Computed values

C2N3Nb4Ti (#166)
functional: PET-OMAD-S (machine-learned potential)
atomic volume: 11 Å³ per atom

α-trisilicon tetranitride, biaxially strained by -1.5% in the (11-20) plane, cell otherwise fixed
functional: GFN1-xTB (tight binding)
strain energy: 7.236 meV atom⁻¹
avg. in-plane stress (+ = tension): -7.009 GPa

rock-salt stannous telluride
functional: DFT-PBEsol
bulk modulus B0: 48 GPa
lab value: bulk modulus = 42 GPa (NaCl type, mean cation polyhedral modulus, equals crystal's by symmetry)

GeN4Si2 (#160), uniaxial strain ε = -2.4% along [1-100]
functional: HSE06@PBE
calculated minimum direct energy gap: 3.791 eV

Cd3S2Se (#156), +0.75% biaxial strain parallel to (0001)
functional: DFT-PBE
relative change in the (0001) interplanar spacing: -0.647 %

AlInN3Y (#156), -1% biaxial strain parallel to (0001)
functional: GW (G0W0 from PBE)
calculated energy band gap: 2.3 eV

CrN (chromium(III) nitride) (#139)
functional: optB86b-vdW
bulk modulus B0: 269 GPa
lab value: CrN (Pnma): bulk modulus = 243 GPa (zero-pressure modulus from compression)

hexagonal WO3 (P6/mmm)
functional: RPBE
remark: doubtful: it includes the strain energy of another functional's geometry
formation energy: -2.0 eV atom⁻¹
lab value: WO3 (α): formation enthalpy = -842.9 kJ/mol, or -2.184 eV/atom (298 K)

S2SeSn4Te (#12), +1% biaxial strain parallel to (100)
functional: DFT-PBE
strain energy: 1.218 meV atom⁻¹
avg. in-plane stress (+ = tension): 0.697 GPa

B2 ScPt (Pm-3m)
functional: DFT (r2SCAN)
remark: doubtful
density of states N(E) averaged over approximately EF ± 0.2 eV: 0.489 states/eV per atom
average Fermi velocity: 8.818 10⁵ m/s

ZrTiO4 (zirconium titanate) (#88)
functional: DFT-PBEsol
remark: doubtful
directionally averaged hole effective mass (harmonic mean): 1.666 m_e

F12Fe3K2Sn (#12)
functional: PBE+U
largest local spin magnetic moment μ_spin: 3.780 Bohr magnetons

MoTaTiW (#59), uniaxial strain ε = +1.5% along [100]
functional: DFT (r2SCAN)
calculated energy band gap: 0.0 eV

AgFe2LiO4 (#74)
functional: PBE+U
total magnetic moment per atom: 0.0 Bohr magnetons per atom

GeSb2Se4, 2D form
functional: DFT (LDA)
remark: doubtful
ionization energy: 5.1 eV

B27 iron monoboride
functional: DFT-PBEsol
atomic volume: 8 Å³ per atom
lab value: volume = 8.23 Å³/atom (300 K, diffraction)

IrPd2Ti (#225)
functional: PET-OMAD-S (machine-learned potential)
lowest optical phonon frequency at Γ (imaginary shown as negative): 106.9 cm^-1

Ga (Cmce), +2% uniaxial strain along [010], other dimensions held
functional: PW91
density of states N(E) averaged over approximately EF ± 0.2 eV: 0.212 states/eV per atom
average Fermi velocity: 7.909 10⁵ m/s

O5Sc2Zr (#36)
functional: DFT-PBEsol
electron effective mass m*: 1.60 m_e

Cs2TiF6 (P-3m1), on the lattice of Tl2TiF6
functional: LDA+U
calculated energy band gap: 5.2 eV

Al2Zr2O7 (C2/m), at 8 GPa
functional: HSE06@PBE
calculated minimum direct energy gap: 5.410 eV

GeK2O4Pb (#5)
functional: LAK
formation energy: -1.8 eV atom⁻¹

MgZnO2 (P4/mmm), -1.6% uniaxial strain along [110]
functional: DFT-PBEsol
strain energy: 1.802 meV atom⁻¹
uniaxial stress (tension positive): -3.431 GPa

MoTl6 (Fm-3m)
functional: MACE-MPA-0 (machine-learned potential)
bulk modulus B0: 33 GPa